DFT results

According to r2SCAN, ThIn (space group #63) has a V/N of 30 Å3/atom. Measurements on ThIn (Pbcm) find a volume of 29.22 Å³/atom (diffraction).